Task: estimate the HSE result for Pt2PbSrBa2O6 in Cm, monoclinic (biaxially strained by -0.8% in the (010) plane).
Answer: theoretical band gap 1.80 eV

Task: estimate the DD-RSH-CAM result for chalcopyrite InAgTe2 ([110] axis strained by +2.25%, remaining dimensions unchanged).
Answer: theoretical band gap 1.04 eV
As measured, unstrained InAgTe2 (I-42d) has a band gap of 0.96 eV.

Q: What does HSE give for SnHfSi2O8 in I-4m2, tetragonal?
A: The theoretical band gap is 4.85 eV.

Q: What does DD-r2SCANH give for BiLaO2I2 in P4mm, tetragonal?
A: The theoretical band gap is 2.73 eV.

Task: estimate the GW (G₀W₀@r2SCAN) result for GaBP2 in P-4m2, tetragonal (at 2 GPa).
Answer: theoretical band gap 1.32 eV

Q: What does r2SCANh give for ZnInScSe3 in Cmcm, orthorhombic?
A: The theoretical band gap is 1.91 eV.

Task: estimate the HSE12s result for AuSrH3 in R3m, rhombohedral (cell parameters taken from BaAuH3).
Answer: theoretical band gap 1.92 eV

Q: What does HSE give for W3Ta in Immm, orthorhombic?
A: The theoretical band gap is 0.00 eV.